Compound  Space group  System  Functional  Volume [Å³/atom]  expt.
tetragonal WRh2Cu  #139  -  LDA  13.2  -
hexagonal ZrAgGa  #194  -  HSE06  18.4  -
orthorhombic CuP  #63  -  rev-vdW-DF2  15.1  -
monoclinic NaLiZnSnSe4  #7  -  PBEsol+D3(BJ)  25.6  -
monoclinic P2SSe2  #12  -  HSE06+D3(BJ)  20.1  -
orthorhombic V2Ni  #69  -  r²SCAN+rVV10  12.0  -
hexagonal CaO  #194  -  LDA  15.6  CaO (Fm-3m): volume = 13.97 Å³/atom (293 K, diffraction)
trigonal BeZn2SeTe2  #156  -  r2SCAN  24.6  -
tetragonal ordered Ba0.8Ca0.2O  #87  -  rigid-ion Morse (force field)  19.3  -
W3Fe5  P4/mmm  at 4.5 GPa  PBEsol  12.4  -
trigonal Cd3Zn5S6Se2  #156  -  Stillinger-Weber (force field)  22.3  -
NiPtCu8  P4/m  -0.8% biaxial strain in the (001) plane  r2SCAN  11.7  -
monoclinic TiPt2S3Se3  #8  -1.5% biaxial strain in the (001) plane  r²SCAN+D3(BJ)  20.2  -
rhombohedral In2Al2PSb3  #160  -  HSE06  29.7  -
L12 Fe3Ga  -  -2% biaxial strain in the (001) plane  PET-OMat-S (machine-learned potential)  12.0  unstrained Fe3Ga (Pm-3m): volume = 12.45 Å³/atom (diffraction)
tetragonal MoSiSb  #129  -  LDA  17.1  -
tetragonal ordered Mg0.5Zn0.5Se  #115  -  PET-OMat-S (machine-learned potential)  25.3  -
rhombohedral Zr2Co3Al  #166  -  AM05  13.9  -
wurtzite InN  P63mc  -3% biaxial strain in the (10-10) plane  PBEsol  15.0  unstrained InN (P63mc): volume = 15.39 Å³/atom (diffraction)
trigonal Cs3ClBr2  #164  -  TM  45.3  -
rhombohedral Cd2Zn3Se3Te2  #160  -  HISS+SOC  27.3  -
monoclinic HgPbSn2Te4  #10  -  PBEsol  30.6  -
tetragonal V2Ir3Ga  #123  -  PBEsol  13.6  -
rhombohedral LiAlSn2O6  #146  -  r2SCAN  10.6  -
pyrite-type ZnO2  -  -  SCAN+rVV10  9.5  -
tetragonal TaV2Mo5  #139  -  r²SCAN+SOC  15.2  -
rhombohedral ordered Sn0.2Ge0.8  #160  -  SOGGA  24.8  -
cubic HgPt3Al8  #221  -  r²SCAN+rVV10  17.7  -
monoclinic K2InBr5  #5  -  rMS-RPBEl  47.3  -
trigonal WSSe  #164  -  PET-OMat-S+D3(BJ) (machine-learned potential)  18.8  -
monoclinic K2CdThTe2S2  #10  -  r²SCAN+D4  31.8  -
orthorhombic NbW  #65  at 5 GPa  r2SCAN  16.4  -